Simulation summary

Crystal; Symmetry; Case; Functional; Remark; Result; lab value
Ba3O2Te; I4/mmm; -; SevenNet-0 (machine-learned potential); without LO-TO splitting; ω_max(Γ) 353 cm⁻¹; -
ErNbInC (erbium niobium indium carbide); P6_3mc; -; SevenNet-0 (machine-learned potential); without LO-TO splitting; ω_max(Γ) 465 cm⁻¹; -
Ta3V8W intermetallic; R3m; +2.4% (0001) biaxial strain, out-of-plane dimension fixed; PET-OMat-S (machine-learned potential); -; "total energy per atom referenced to zero strain 22.55 meV atom⁻¹; average in-plane stress (tensile positive) 9.601 GPa"; -
SnO2 (tin oxide); P4_2/nmc; -; BLYP; -; volume per atom 12.6 Å3/atom; SnO2 (P42/mnm): volume = 11.97 Å³/atom (diffraction)
Y3VO7 (yttrium vanadium oxide); C222_1; -; r2SCAN meta-GGA; -; magnetization M 0.00 Bohr magnetons per atom; -
GaAl6P7 (gallium aluminum phosphide); Cm; -3% isotropic strain within the (010) plane; GFN1-xTB (tight binding); -; "total energy per atom referenced to zero strain 17.63 meV atom⁻¹; average in-plane stress (tensile positive) -4.501 GPa"; -
Sr3HfVO7 (strontium hafnium vanadium oxide); I4mm; -; CHGNet 0.3.0 (machine-learned potential); -; bulk modulus B 126 GPa; -
CdSnN2 (cadmium tin nitride); R3m; -; PET-OMAD-S (machine-learned potential); -; "G_H 38.55 GPa; E_Hill 104.1 GPa; c11 176.3 GPa; c12 89.81 GPa; c13 77.43 GPa; c33 201.3 GPa"; -
FeCo4Ni intermetallic; P3m1; +0.5% isotropic strain within the (0001) plane; optB88-vdW; -; volume per atom 10.9 Å3/atom; -
InGaAl4N6 (indium gallium aluminum nitride); Cm; -; r2SCAN+rVV10; doubtful; directionally averaged hole effective mass (harmonic mean) 0.977 m_e; -
Ti2NbVSi4 (titanium niobium vanadium silicide); Pmmm; -1.5% isotropic strain within the (001) plane; GGA-PBE; -; "cell parameter a 3.461 angstrom; cell parameter along the b axis 4.332 angstrom; lattice constant c 7.659 angstrom; ρ 5.089 g/cm³; average distance from each atom to its closest neighbor 2.560 angstrom; shortest Si–neighbor distance in the first coordination shell 2.524 angstrom"; -
Ba4La2Fe6O13 (barium lanthanum iron oxide); Fmmm; -; PBE+U; -; volume per atom 15.9 Å3/atom; -
RhAgCd4; I4/mmm; -; MACE-MPA-0 (machine-learned potential); -; heat of formation -0.10 eV atom⁻¹; -
K3CoF6 (potassium cobalt fluoride); Fm-3m; -; rSCAN; -; magnetization M 0.40 Bohr magnetons per atom; -
AgInSn; F-43m; -; PET-MAD-S 1.6 (machine-learned potential); -; heat of formation 0.13 eV atom⁻¹; -
Ga2InN4Sb; P-42m; -; GGA-PBE; -; volume per atom 14.5 Å3/atom; -
Mn2Ir3Au3 intermetallic; P-4m2; at the lattice parameters of Mn2Co3Au3; LDA (VWN); -; "DOS within ~0.2 eV of E_F 0.810 states/eV per atom; spin polarization ratio near the Fermi energy 46.92 %; highest spin magnetic moment among all atomic sites 3.425 μB"; -
MoSi3C4; P3m1; +6.75% shear strain between [11-20] and [1-100]; r2SCAN meta-GGA; -; "DOS within ~0.2 eV of E_F 0.281 states/eV per atom; total energy per atom referenced to zero strain 21.48 meV atom⁻¹; shear stress 9.364 GPa"; -
La3N3O4Si2; Immm; -; RPBE; -; volume per atom 12.4 Å3/atom; -
B5InN6; P-62m; at p = 4 GPa; GFN1-xTB (tight binding); -; volume per atom 9.4 Å3/atom; -
Sr2InMnO5 (strontium indium manganese oxide); Ima2; -; r2SCAN meta-GGA; -; highest spin magnetic moment among all atomic sites 3.580 μB; -
Li2PdH4 (lithium palladium hydride); I4/mmm; -3% isotropic strain within the (001) plane; r2SCAN meta-GGA; -; volume per atom 8.9 Å3/atom; -
WRuIr2O8; Pmmm; -1.5% biaxial strain in the (001) plane; GGA-PBE; -; calculated E_gap 0.00 eV; -
low cristobalite (O2Si); -; +2.4% isotropic strain within the (001) plane; DFT-LDA; -; calculated E_gap 6.52 eV; unstrained O2Si (amorphous, fused silica): band gap = 9.0 eV (298 K)
cubic BaZrO3; Pm-3m; -; mBJ; -; electron effective mass m* 0.60 m_e; -
Mo6NiS8 (molybdenum nickel sulfide); R-3; at p = 4 GPa; GGA-PBEsol; -; ΔV/V_0 -3.994 %; -
GaSb3Se4Te2; -; 2D sheet, strained +6% along both in-plane axes; GGA-PBE; without LO-TO splitting; ω_max(Γ) 209 cm⁻¹; -
CNNb2; R-3m; -; vdW-DF; -; DOS within ~0.4 eV of E_F 0.321 states/eV per atom; -
InAg3O2; Pmma; -; GGA-PBE; -; heat of formation -0.18 eV atom⁻¹; -
CaFeZn; Pmc21; -; GGA-PBE; -; highest spin magnetic moment among all atomic sites 2.480 μB; -
Ru2CoNiSi8; P2/m; -; GGA-PBE; -; volume per atom 14.2 Å3/atom; -
YScO3; R3c; on the lattice of YLuO3; MACE-MPA-0 (machine-learned potential); without LO-TO splitting; ω_max(Γ) 544 cm⁻¹; -